Simulation summary

orthorhombic SiP (Cmc21) | r2SCAN+rVV10 | calculated energy gap 1.41 eV [experimental value: band gap = 1.71 eV]
cobalt(II) tellurite (No. 62) | DFT-HSE06 | calculated energy gap 3.86 eV
As₄EuSr₂ (No. 43) | DFT-r2SCAN | calculated energy gap 0.00 eV
NiAs-type baria (No. 194) | DFT-HSE06 | calculated energy gap 3.82 eV [experimental value: BaO (phase not stated): band gap = 3.98 eV (2 K, direct, at X)]
ClF₂OP (No. 62) | GW (G0W0 from r2SCAN) | calculated energy gap 10.18 eV
chalcopyrite silver aluminium diselenide (No. 122) | DFT-r2SCAN | calculated energy gap 1.79 eV [experimental value: band gap = 2.55 eV (chalcopyrite)]
MgMoN₂ (No. 194) | DFT-HSE06 | calculated energy gap 1.24 eV
Mn₃NiO₁₂Y₄ (No. 2) | r2SCANh | calculated energy gap 1.26 eV
BaLu₂Te₄ (No. 62) | DFT-HSE06 | calculated energy gap 1.40 eV
Fe4CoAl (P3m1) | DFT-r2SCAN | calculated energy gap 0.00 eV
stannous monofluorophosphate (No. 14) | HSE06+D3 | calculated energy gap 4.56 eV
Cl₂Hg₃Te₂ (No. 199) | DFT-HSE06 | calculated energy gap 2.78 eV [experimental value: band gap = 2.6 eV]
F₅LiNa₄ (No. 71) | DFT-HSE06 | calculated energy gap 8.87 eV
Mg₃O₄V (No. 13) | r2SCAN+U | calculated energy gap 2.68 eV
PdTi (No. 129), nonmagnetic calculation | DFT-r2SCAN | calculated energy gap 0.00 eV
Ge5Se4S (C2/m) | r2SCAN+rVV10 | calculated energy gap 0.00 eV
Sc4Al2O9 (P21/c) | DD-r2SCANH | calculated energy gap 7.46 eV
trisilver phosphate (No. 164) | DFT-HSE06 | calculated energy gap 1.41 eV
CrVSe2Cl2 (Pmm2) | r2SCAN+rVV10 | calculated energy gap 0.00 eV
LiN₂V (No. 33) | DFT-HSE06 | calculated energy gap 2.28 eV
HgBeSe2 (I-42d) | DFT-r2SCAN | calculated energy gap 1.37 eV
In₂STe₂ (No. 160) | DFT-HSE06 | calculated energy gap 1.34 eV
AsKZn (No. 194) | r2SCAN+rVV10 | calculated energy gap 0.88 eV
Ca2NdRuO6 (Pc) | DFT-HSE06 (remark: 4f levels left out) | calculated energy gap 2.69 eV
BPSi₂ (No. 17) | DFT-HSE06 | calculated energy gap 0.51 eV
InAlTe3 (Cm) | DFT-HSE06 | calculated energy gap 1.30 eV
Hg₂IP (No. 51) | HSE06+D3 | calculated energy gap 1.74 eV
La₂SnTe (No. 141) | DFT-HSE06 | calculated energy gap 0.00 eV
Gd3ReO7 (Cmcm) | DFT-HSE06 | calculated energy gap 1.63 eV
ZnInSbTe (R3m) | DFT-HSE06 | calculated energy gap 1.03 eV
lithium metagallate (No. 33) | DFT-HSE06 | calculated energy gap 5.09 eV [experimental value: band gap = 5.2 eV]
PbAl2O5 (Cmcm) | DFT-HSE06 | calculated energy gap 2.93 eV